Simulation summary

crystal	space group	theory	remark	result	experimental value
Ir$_{5}$VSc$_{2}$B$_{2}$	P4/mbm, no. 127	r2SCAN	-	modulus of rigidity (G) 121 GPa; Young's modulus E 313 GPa	-
Na$_{3}$FeP$_{2}$O$_{8}$	C2/c, no. 15	r2SCAN+U	-	cell volume per atom 11.3 Å³/atom	-
spinel In$_{2}$HgS$_{4}$ (110) surface	-	r2SCAN+rVV10	may be polar	surface energy σ 0.63 J/m²	-
GaV$_{2}$C	P6$_{3}$/mmc, no. 194	r2SCAN	-	E$_{f}$ -0.57 eV atom⁻¹	-
In$_{2}$RuLi	Fm$\bar{3}$m, no. 225	r2SCAN	-	minimum over directions of the r2SCAN phonon-limited resistivity ρ at 300 K 11.45 μΩ·cm	-
In3AlN4	Cm	Meep, on r2SCAN with the gap of HSE06	-	metalens zone efficiency at 532 nm 23.8 %	-
FeMn$_{4}$Ge	C2/m, no. 12	r2SCAN	-	modulus of rigidity (G) 43 GPa; Young's modulus E 112 GPa	-
Heusler Zn$_{2}$AuAg	-	r2SCAN, with independent particles	-	k$_{film}$(248 nm) 1.86; real part of the film's complex refractive index at 248 nm 0.92	-
gamma-GeTe	Pnma, no. 62	HSE06+D3	-	cell volume per atom 27.1 Å³/atom	GeTe (Fm-3m): volume 27.16 Å³/atom (diffraction)
Zn$_{2}$SiO$_{4}$-III	-	strained cells' levels (r2SCAN, without spin-orbit coupling)	-	deformation potential Ξ of the conduction band 3.8 eV	-
Ga$_{2}$TeSe$_{2}$	Cc, no. 9	r2SCAN	-	magnetic moment per atom 0.00 μ_B/atom	-
Pd$_{2}$Y$_{3}$ (10$\bar{1}$1) surface	R$\bar{3}$, no. 148	LDA	-	surface energy σ 1.17 J/m²	-
ordered Sn$_{0.25}$Si$_{0.75}$	P$\bar{4}$m2, no. 115	r2SCAN+rVV10	-	density ρ 3.62 g/cm^3; energy above the convex hull of competing phases 122 meV/atom; cohesive energy E$_{c}$ 4.36 eV atom⁻¹	-
Mg2Ni3Sn2	R3m	Meep, on r2SCAN+rVV10	-	248 nm extinction ratio as a wire-grid polarizer 29.4 dB; transmittance of the wire-grid polariser at a wavelength of 248 nm 45 %	-
barite-type MnBaO$_{4}$	-	r2SCAN	-	E$_{f}$ -2.21 eV atom⁻¹	formation enthalpy -1225.9 kJ/mol (single crystal, 298 K)
GeVO$_{5}$P	P$\bar{1}$, no. 2	r2SCAN+U	without scattering by spins	κ$_{L}$ along a at 300 K (BTE, r2SCAN+U) 3.25 W m⁻¹ K⁻¹; lattice contribution to the thermal conductivity along b at 300 K (Peierls–Boltzmann equation, r2SCAN with a Hubbard U correction) 4.35 W m⁻¹ K⁻¹; c-axis lattice thermal conductivity at 300 K from the Boltzmann transport equation with r2SCAN+U 3.63 W m⁻¹ K⁻¹; largest principal value of the r2SCAN+U BTE lattice thermal conductivity tensor at 300 K 4.75 W m⁻¹ K⁻¹; orientation-averaged κ$_{ph}$ at 300 K with all elements monoisotopic (Boltzmann transport, r2SCAN with a Hubbard U correction) 3.89 W m⁻¹ K⁻¹	-
SnTe	Pnma, no. 62	HSE06 with spin-orbit coupling	-	calculated VBM–CBM gap 0.37 eV	SnTe (rock salt): band gap 0.18 eV (300 K, direct)
RhAs2	P21/c	r2SCAN	-	magnetic moment per atom 0.00 μ_B/atom	-
TaSe$_{3}$	P2$_{1}$/m, no. 11	r2SCAN+rVV10	-	modulus of rigidity (G) 27 GPa; Young's modulus E 69 GPa	-
C14 Laves phase ScTc2	P63/mmc	r2SCAN	-	cell volume per atom 16.8 Å³/atom	-
YLa$_{2}$Sb$_{2}$	P4/mbm, no. 127	r2SCAN	-	E$_{f}$ -1.23 eV atom⁻¹	-
TcSc$_{3}$ (20$\bar{2}$1) surface	P6$_{3}$/mmc, no. 194	r2SCAN+rVV10	-	surface energy σ 1.35 J/m²	-
AgTbO$_{2}$	R$\bar{3}$m, no. 166	Boltzmann equation in the hybrid HSE06	-	relative coherence contribution to the lattice thermal conductivity at 300 K (BTE, HSE06) 0.55 %; lattice thermal conductivity anisotropy ratio κ$_{max}$/κ$_{min}$ at 300 K (BTE, HSE06) 1.46; min. principal κ$_{L}$ (300 K, BTE, HSE06) 15.10 W m⁻¹ K⁻¹; mean relative phonon linewidth at 300 K (BTE, HSE06) 1.32 %; average lattice thermal conductivity at 300 K (HSE06) 17.4 W m⁻¹ K⁻¹	-
Al$_{3}$ZnPd$_{4}$	R3, no. 146	r2SCAN	-	lowest intraband plasma frequency over all polarization directions 5.50 eV; maximum plasma frequency over all directions 5.61 eV; a-axis plasma energy ħω_p 5.61 eV; unscreened plasma frequency along b 5.61 eV; ħω_p,c 5.50 eV; v$_{F}$ (rms) 6.48 10⁵ m/s	-
C15 Mg$_{2}$La (311) surface	-	r2SCAN	-	surface energy σ 0.87 J/m²	-
ordered Mg$_{0.2}$Zn$_{0.8}$S	P3m1, no. 156	strained cells' stresses (r2SCAN+rVV10)	-	longitudinal elastic constant c$_{l}$ (input to AMSET) 116 GPa	-
TaScC	P$\bar{3}$m1, no. 164	PBEsol	-	density ρ 8.74 g/cm^3; energy above the convex hull of competing phases 30 meV/atom; electronic DOS g(E$_{F}$) 0.68 per eV per atom	-
juangodoyite Na$_{2}$CuC$_{2}$O$_{6}$	P2$_{1}$/c, no. 14	r2SCAN+U	-	Λ$_{50}$ (r2SCAN+U phonon BTE, 300 K) 13.2 nm; 4-phonon to total scattering rate ratio τ$_{4ph}$⁻¹/τ$_{tot}$⁻¹ for heat-carrying modes (phonon BTE, r2SCAN+U, 300 K) 22.0 %; fraction of bulk lattice thermal conductivity retained at a grain size of 50 nm (300 K, r2SCAN+U) 78.5 %	-
ordered CdSiAs$_{0.5}$P$_{1.5}$	C2, no. 5	Boltzmann equation in r2SCAN	-	r2SCAN BTE coherent share of κ$_{lat}$ at 300 K 0.74 %; highest-to-lowest directional ratio of lattice thermal conductivity κ$_{l}$ at 300 K obtained by solving the BTE with r2SCAN force constants 1.09; κ$_{lat}$ along the lowest-conductivity axis (T = 300 K, BTE, r²SCAN) 9.61 W m⁻¹ K⁻¹; mean relative spectral width of the phonon modes at 300 K from Boltzmann transport theory at the r²SCAN level 0.94 %; average lattice thermal conductivity at 300 K (r2SCAN) 10.0 W m⁻¹ K⁻¹	-
BiNi$_{2}$Te	P$\bar{6}$m2, no. 187	r2SCAN+rVV10	-	hyperbolic bandwidth 0.00 eV; CIE 1976 a,b chroma 11; lightness L* 80; CIELAB a* 5; b* color value (+ yellow, − blue) 10; minimum plasma frequency over polarization directions 4.66 eV	-
LiGeSbTe$_{3}$	P3m1, no. 156	strained cells' levels (r2SCAN, without spin-orbit coupling)	-	deformation potential Ξ of the conduction band 2.5 eV	-
ThBiTe	P4/nmm, no. 129	r2SCAN+rVV10	-	degree of current spin polarization (negative when minority-spin dominated) 0.00 %; v$_{F}$ (rms) 7.12 10⁵ m/s; lowest intraband plasma frequency over all polarization directions 1.29 eV; resistivity–MFP product 21.0 10⁻¹⁶ Ω m²; ρλ along the best axis 15.0 10⁻¹⁶ Ω m²; ρλ along the worst axis 105.6 10⁻¹⁶ Ω m²	-